Calculated properties

GdAu2(SO4)4 (C2/m) | r2SCAN meta-GGA | cell volume per atom: 14.1 Å³ per atom
hcp gold (P63/mmc, #194) | r2SCAN meta-GGA | cell volume per atom: 17.6 Å³ per atom; vs measured: volume 17.77 Å³/atom (diffraction)
KNbS3 (P21/m, #11) | r2SCAN+rVV10 | cell volume per atom: 25.6 Å³ per atom
Sc4Ti2Ge3N3 (C2/c) | r2SCAN meta-GGA | cell volume per atom: 14.4 Å³ per atom
C7H9Cl2GaN (C2/m, #12) | r2SCAN+rVV10 | cell volume per atom: 11.7 Å³ per atom
Cs3Cd2Br5Cl2 (I4/mmm, #139) | r2SCAN+rVV10 | cell volume per atom: 34.9 Å³ per atom
Na2AuO2 (I4/mmm, #139) | r2SCAN meta-GGA | cell volume per atom: 14.6 Å³ per atom
cubic Laves phase MgZn2 | r2SCAN meta-GGA | cell volume per atom: 16.1 Å³ per atom; vs measured: MgZn2 (P63/mmc): volume 16.23 Å³/atom (diffraction)
Zr2V2SnSi (P4mm, #99) | r2SCAN meta-GGA | cell volume per atom: 18.1 Å³ per atom
Y2UO6 (Immm, #71) | r2SCAN meta-GGA | cell volume per atom: 12.5 Å³ per atom
La4CoRu3Si4 (P-4m2, #115) | r2SCAN meta-GGA | cell volume per atom: 21.2 Å³ per atom
Y2MgIr (P4/mmm) | r2SCAN meta-GGA | cell volume per atom: 24.0 Å³ per atom
Sr2Ca (Cm, #8) | r2SCAN meta-GGA | cell volume per atom: 52.2 Å³ per atom
La2ScNi2 (P4/mbm, #127) | r2SCAN meta-GGA | cell volume per atom: 22.6 Å³ per atom
TaMn3Ni12 (P4/mmm, #123) | r2SCAN meta-GGA | cell volume per atom: 11.4 Å³ per atom
magnesium cobalt diphosphate (P21/c, #14) | r2SCAN+U | cell volume per atom: 11.0 Å³ per atom
Ti5Ta2FeCo2 (P4/mbm, #127) | r2SCAN meta-GGA | cell volume per atom: 15.1 Å³ per atom
CuVO3 (Cm) | r2SCAN meta-GGA | cell volume per atom: 14.6 Å³ per atom
CaCrCoP2 (I-4m2, #119) | r2SCAN meta-GGA | cell volume per atom: 15.9 Å³ per atom
SrMg2S3 (P-3m1, #164) | r2SCAN meta-GGA | cell volume per atom: 20.7 Å³ per atom
Mg3IrAg2In3 (P-62m) | r2SCAN meta-GGA | cell volume per atom: 19.4 Å³ per atom
Y2Zn2Ga (C2/m, #12) | r2SCAN meta-GGA | cell volume per atom: 21.3 Å³ per atom
Na3ErSb2Te6 (C2/m, #12) | r2SCAN+rVV10 | cell volume per atom: 31.0 Å³ per atom
NdWO4Cl (C2/m) | r2SCAN meta-GGA | cell volume per atom: 18.9 Å³ per atom
ZrPd14Ag (P4/mmm, #123) | r2SCAN meta-GGA | cell volume per atom: 15.3 Å³ per atom
K2BaTa2O7 (I4/mmm, #139) | r2SCAN meta-GGA | cell volume per atom: 14.7 Å³ per atom
Mn2WAl (Fm-3m, #225) | r2SCAN meta-GGA | cell volume per atom: 14.3 Å³ per atom
AuBi2 (P-3m1, #164) | r2SCAN+rVV10 | cell volume per atom: 27.8 Å³ per atom
molybdenum(IV) fluoride (Fmmm, #69) | r2SCAN+U+rVV10 | cell volume per atom: 12.5 Å³ per atom
SrPd2Ga (R-3m, #166) | r2SCAN meta-GGA | cell volume per atom: 19.4 Å³ per atom
Pt4Ga3Al (R3, #146) | r2SCAN meta-GGA | cell volume per atom: 14.8 Å³ per atom
K2Mg2BiSb (P4mm, #99) | r2SCAN+rVV10 | cell volume per atom: 32.2 Å³ per atom